| Compound | Symmetry | Method | Volume per atom [Å3/atom] | expt. |
|---|---|---|---|---|
| Mn2NiGa | Pmma | r2SCAN+rVV10 | 12.9 | - |
| cubic perovskite SrMnO3 | - | r2SCAN+U+rVV10 | 10.9 | SrMnO3 (P63/mmc): volume = 11.64 Å³/atom (diffraction) |